r2SCAN run on hexagonal Ca2H3NO6 in P-62m finished: hole conductivity effective mass (directional harmonic mean) = 3.395 m₀
LDA run on rhombohedral Sb (remark: doubtful) finished: mean density of states in a window of roughly ±0.4 eV centred on E_F = 0.180 states/eV per atom
PBE run on HfZrGe2Se8 in P2 finished: hole conductivity effective mass (directional harmonic mean) = 1.568 m₀
HSE06@PBE run on orthorhombic O3W in Cmcm, strained +1.5% in shear between [001] and [100] finished: calculated band gap E_g = 2.95 eV; vs measured: O3W (P21/c): band gap = 2.7 eV (n-type)
r2SCAN run on tetragonal HfO4Sn in P4/mmm, under 8 GPa finished: cell parameter a = 3.542 angstrom, lattice parameter c = 5.011 angstrom, ρ = 9.540 g cm⁻³, average distance from each atom to its closest neighbor = 2.168 angstrom, min. Hf–1NN distance = 2.167 angstrom, first-shell Hf bond distance (max.) = 2.167 angstrom
WC run on trigonal C3Si2Sn in P3m1 finished: effective mass of electrons = 0.31 m₀
HSE06@PBE run on orthorhombic AlAsB2P2 in Imm2, -3% uniaxial strain parallel to [010] (remark: doubtful: the step to a band edge, which was taken from another method's bands, may not hold here) finished: calculated band gap E_g = 1.00 eV
PBE run on orthorhombic Ba3O9SnTi2 in Cmmm, under 10 GPa (remark: doubtful) finished: effective mass of electrons = 1.46 m₀
SevenNet-l3i5 (machine-learned potential) run on monoclinic BaS2 in C2/c finished: Voigt–Reuss–Hill shear modulus = 12.09 GPa, Young's modulus (Voigt–Reuss–Hill average) = 31.53 GPa, polycrystalline Poisson's ratio ν (Hill average) = 0.303, polycrystalline P-wave velocity = 3.420 km s⁻¹, speed of sound (shear waves, polycrystal) = 1.817 km s⁻¹, Debye characteristic temperature from elastic data = 193.6 K
PBE run on cubic Al3Cu in Pm-3m finished: Debye characteristic temperature from elastic data = 416.6 K
LDA run on orthorhombic Hg3Mg2O5 in Imm2 (remark: doubtful: the gap is so narrow that the bands may be inverted) finished: hole conductivity effective mass (directional harmonic mean) = 3.432 m₀
r2SCAN run on tetragonal AlInSb2 in P-4m2 finished: polycrystalline P-wave velocity = 4.142 km s⁻¹, speed of sound (shear waves, polycrystal) = 2.336 km s⁻¹, Debye characteristic temperature from elastic data = 243.1 K
PBE+D3(BJ) run on trigonal C5Si4Sn in P3m1 finished: ΔH_f = 0.04 eV per atom
PBEsol run on costibite (CoSSb), under 5 GPa (remark: doubtful) finished: mean density of states in a window of roughly ±0.2 eV centred on E_F = 0.162 states/eV per atom
optB88-vdW run on O2Ti-II in Pbcn finished: cell volume per atom = 10.4 Å3/atom; vs measured: O2Ti (P42/mnm): volume = 10.40 Å³/atom (diffraction)
MACE-MPA-0 (machine-learned potential) run on corundum-type Ga2O3, under uniaxial strain of +1.5% in the [1-100] direction, other dimensions fixed finished: strain energy = 2.300 meV/atom, uniaxial stress σ (positive in tension) = 4.840 GPa
PBE+U run on Gd12Co4GaAl in Immm finished: ΔH_f = -0.20 eV per atom
SCAN run on tetragonal O4PbTiZn in I4mm (remark: doubtful) finished: effective mass of electrons = 1.16 m₀
rev-vdW-DF2 run on rhombohedral P3Sn4 in R-3m, -0.75% uniaxial strain parallel to [11-20] finished: cell volume per atom = 24.8 Å3/atom
PBEsol run on monoclinic HfMoO5 in C2/m, -0.8% uniaxial strain parallel to [100] finished: cell parameter a = 7.647 angstrom, b-axis length = 7.734 angstrom, lattice parameter c = 6.957 angstrom, ρ = 5.990 g cm⁻³, average distance from each atom to its closest neighbor = 1.872 angstrom, min. Mo–1NN distance = 1.775 angstrom
r2SCAN run on orthorhombic Li7Sn2 in Cmmm, +1% uniaxial strain parallel to [010] finished: mean density of states in a window of roughly ±0.4 eV centred on E_F = 0.143 states/eV per atom
PBE+D3(BJ) run on hexagonal BiS4V in P-6m2, +2.4% uniaxial strain parallel to [1-100] finished: calculated band gap E_g = 0.00 eV
PBEsol run on rhombohedral Pb6S7Sn in R-3, -3% uniaxial strain parallel to [11-20] finished: cell volume per atom = 25.1 Å3/atom
PBEsol run on orthorhombic Al6Ir2Pt in Pmmm, ε_biax = +1% in the (001) plane finished: mean density of states in a window of roughly ±0.2 eV centred on E_F = 0.409 states/eV per atom, strain energy = 3.885 meV/atom, average of the two in-plane principal stresses (tension taken as positive) = 3.455 GPa